| Compound | Symmetry | Case | Theory | Remark | Result | experiment |
|---|---|---|---|---|---|---|
| IrMoO₆Ru | P3m1 | - | HSE06 | - | largest on-site spin moment 1.792 Bohr magnetons | - |
| F₂FeSn₂Te₂ | P4̄m2 | - | r2SCAN | - | largest on-site spin moment 3.265 Bohr magnetons | - |
| CrMg₆ | Fm3̄m | - | PBEsol | not the ground state | largest on-site spin moment 3.463 Bohr magnetons; ν_VRH 0.270 | - |
| FeLiMgO₃ | Imm2 | - | HSE06 | - | largest on-site spin moment 4.164 Bohr magnetons | - |
| Sc3Zr3MnSb2 | P-62m | at 3 GPa | vdW-DF2 | doubtful: the result may owe much to the strain of another method's geometry | largest on-site spin moment 0.001 Bohr magnetons | - |
| NdGaO3 | Pnma | +3% biaxial strain in the (001) plane | PBEsol | - | largest on-site spin moment 2.831 Bohr magnetons; elastic strain energy 14.93 meV/atom; mean in-plane stress σ∥ (positive = tensile) 6.940 GPa | unstrained NdGaO3 (Pnma): ordered moment 1.1 μB (for Nd, powder neutron diffraction) |
| CrPt2In | P4/mmm | -2.4% biaxial strain in the (001) plane | SCAN | - | largest on-site spin moment 3.660 Bohr magnetons | - |
| IrF4 | Fdd2 | at 5 GPa | HSE06 | - | largest on-site spin moment 0.736 Bohr magnetons | - |
| BaCoC2O6 | R-3m | spins alternating (10-10) planes | PBEsol | - | largest on-site spin moment 2.519 Bohr magnetons; energy difference ΔE relative to the calculation started from ferromagnetic (FM) order -52.58 meV per Co atom | - |
| Cr₂N₄NbTi | Cm | - | vdW-DF-cx | doubtful: the cell's symmetry or starting geometry may have kept it from a lower structure | largest on-site spin moment 2.141 Bohr magnetons | - |
| GeSe₃Ti | R3̄ | under 4.5 GPa | HSE06+D3(BJ) | doubtful: a missing or small moment may come from starting with too little spin, or none | largest on-site spin moment 0.002 Bohr magnetons | - |
| AgErTe₂ | P4̄2₁m | - | HSE06 | - | largest on-site spin moment 2.997 Bohr magnetons | - |
| manganese disulfide | Fmm2 | - | HSE06+D3(BJ) | - | largest on-site spin moment 3.286 Bohr magnetons | MnS2 (pyrite, Pa-3): ordered moment 5 μB (for Mn) |
| CrAs2S4 | P-1 | - | r2SCAN | - | largest on-site spin moment 3.229 Bohr magnetons | - |
| MnAlSbS | R3m | - | HSEsol | not the ground state | largest on-site spin moment 4.525 Bohr magnetons | - |
| GdNaS₂ | R3̄m | - | HSE06 | - | largest on-site spin moment 6.862 Bohr magnetons | - |